crystal, symmetry, observed, theory, remark, result
InO8RbW2, "P2/c, no. 13", -, HSE06, -, calculated least direct gap 4.79 eV
yttrium molybdate, "C2/c, no. 15", -, HSE06, -, calculated least direct gap 4.68 eV
Cs4AuI3, P4/mmm, -, HSE06, -, calculated least direct gap 3.62 eV
Ba9Ge4O, "I4/m, no. 87", -, HSE06, -, calculated least direct gap 0.57 eV
LiFeO2, P63mc, "LiFeO2 (cubic, Fm-3m): density = 4.368 g/cm³ (single crystal)", HSE06, -, calculated least direct gap 2.85 eV; density 4.14 g/cm³; energy above competing phases 56 meV/atom
Cu2Si2O5, I422, -, r2SCAN+U+rVV10, -, calculated least direct gap 2.95 eV
Sr2SnSiN4, P21, -, r2SCAN, -, calculated least direct gap 2.93 eV
FGaH2O2, "P2_1/c, no. 14", -, HSE06, -, calculated least direct gap 6.12 eV; calculated band gap with spin-orbit coupling 6.10 eV; density 4.00 g/cm³; energy above competing phases 8 meV/atom
Li3Ta8Ir8Al3Sn5, Pmm2, -, PBEsol, -, calculated least direct gap 1.09 eV
BaHfN2, "P4/nmm, no. 129", "smallest direct gap = 2.18 eV (298 K, diffuse reflectance), band gap = 2.17 eV (polycrystal, optical absorption edge)", HSE06, -, calculated least direct gap 2.32 eV; calculated band gap with spin-orbit coupling 2.21 eV
gallium selenate, "R-3, no. 148", "density = 4.13 g/cm³ (rhombohedral, powder, X-ray density)", HSE06, -, calculated least direct gap 4.96 eV; calculated band gap with spin-orbit coupling 4.97 eV; density 4.02 g/cm³; energy above competing phases -14 meV/atom
CuKS4Sc2, "R3m, no. 160", -, r2SCAN+rVV10, -, calculated least direct gap 1.71 eV
ordered Ga1.5Al0.5TaSbO8, "P1, no. 1", -, HSE06, -, calculated least direct gap 4.17 eV; calculated band gap with spin-orbit coupling 4.17 eV
NdO3Rh, "P2_1/m, no. 11", -, HSE06, 4f levels left out, calculated least direct gap 2.45 eV; calculated band gap with spin-orbit coupling 2.45 eV
I4MgPb, "P2/m, no. 10", -, HSE06, -, calculated least direct gap 3.72 eV
ZrTiO4, P2/c, "ZrTiO4 (alloy, Pbcn): band gap = 3.65 eV (diffuse reflectance at room temperature)", HSE06, -, calculated least direct gap 4.43 eV
Ga7Se10, "R32, no. 155", -, r2SCAN, -, calculated least direct gap 2.00 eV; calculated band gap with spin-orbit coupling 1.94 eV
BaSrMg2Ta2N6, P2/c, -, HSE06, -, calculated least direct gap 2.89 eV
Li2Se4Si2Te2Zn, "P1, no. 1", -, HSE06, -, calculated least direct gap 2.78 eV; calculated band gap with spin-orbit coupling 2.37 eV
CsS3Se, "P1, no. 1", -, HSE06, -, calculated least direct gap 2.33 eV
Ag2O4Sr, "P4_2/mmc, no. 131", -, HSE06, -, calculated least direct gap 2.50 eV
H4Li2O6Te, "C2/c, no. 15", -, HSE06, -, calculated least direct gap 5.15 eV
HoOPZn, "R-3m, no. 166", -, HSE06, 4f levels left out, calculated least direct gap 1.99 eV
BrLaNa2O12Sb4, "R-3, no. 148", -, r2SCAN+rVV10, -, calculated least direct gap 2.15 eV